First-principles data

With HSE, we obtain for TaRh (Cmcm) (remark: doubtful: it includes the strain energy of another functional's geometry) an energy of formation of -0.62 eV/atom.
With PET-OMat-S (machine-learned potential), we obtain for HfSi4C5 (Cm) an energy of formation of 0.53 eV/atom.
Calculations on YAuAgIn (F-43m) with optB86b-vdW yield an energy of formation of -0.59 eV/atom.
With SOGGA, we obtain for Y2C electride (R-3m) an energy of formation of -0.30 eV/atom.
With HSE, we obtain for HfOsCoGa (F-43m) an energy of formation of -0.41 eV/atom.
With MS1, we obtain for RbNaBe2P2 (P4mm) an energy of formation of -0.45 eV/atom.
With GGA-PBEsol, we obtain for Co2B (C2/m) an energy of formation of -0.25 eV/atom.
With LDA, we obtain for RbNa2P (R-3m) an energy of formation of -0.29 eV/atom.
With HSE, we obtain for MoNi5 (Cmmm) an energy of formation of 0.15 eV/atom.
With SCAN+rVV10, we obtain for Sc2ZrGaC (P4/mmm) an energy of formation of -0.76 eV/atom.
With GGA-PBEsol, we obtain for Sc2SnS (R-3m) an energy of formation of -1.33 eV/atom.
With r²SCAN, we obtain for CdBiS2I (C2/m) an energy of formation of -0.65 eV/atom.
Calculations on KNa2Au3SbAs (R3m) with GGA-PBEsol yield an energy of formation of -0.39 eV/atom.
Calculations on ordered Si0.5Sn0.5O2 (Cmmm) with LDA (remark: doubtful: it includes the strain energy of another functional's geometry) yield an energy of formation of -2.43 eV/atom.
With HSE, we obtain for ZrSn3Te5Se3 (P1) (remark: doubtful: it includes the strain energy of another functional's geometry) an energy of formation of -0.37 eV/atom.
Calculations on ordered HgS0.25Te0.75 (Amm2) with LDA (remark: doubtful: it includes the strain energy of another functional's geometry) yield an energy of formation of -0.12 eV/atom.
With OFR2, we obtain for Sc3C2 (R-3c) an energy of formation of -0.59 eV/atom.
With r²SCAN+rVV10, we obtain for BeS (P-3m1) an energy of formation of -1.15 eV/atom. Experimentally, BeS (F-43m) has a formation enthalpy of -233 kJ/mol (298 K, thermochemical tables).
Calculations on ordered CdS0.2Se0.8 (I-4) with r²SCAN yield an energy of formation of -0.77 eV/atom.
Calculations on WMoPt2 (Pmm2) with r²SCAN yield an energy of formation of -0.30 eV/atom.
Calculations on Ga2AlBN4 (P3m1) with r²SCAN yield an energy of formation of -0.79 eV/atom.
Calculations on ordered AlSb0.5As0.5 (P-4m2) (periodic 1/1 multilayer) with GGA-PBEsol yield an energy of formation of -0.25 eV/atom.
With r²SCAN, we obtain for BaPdZn2Si (I4mm) an energy of formation of -0.44 eV/atom.
Calculations on TiPdAg2 (Pmmn) with r²SCAN yield an energy of formation of -0.18 eV/atom.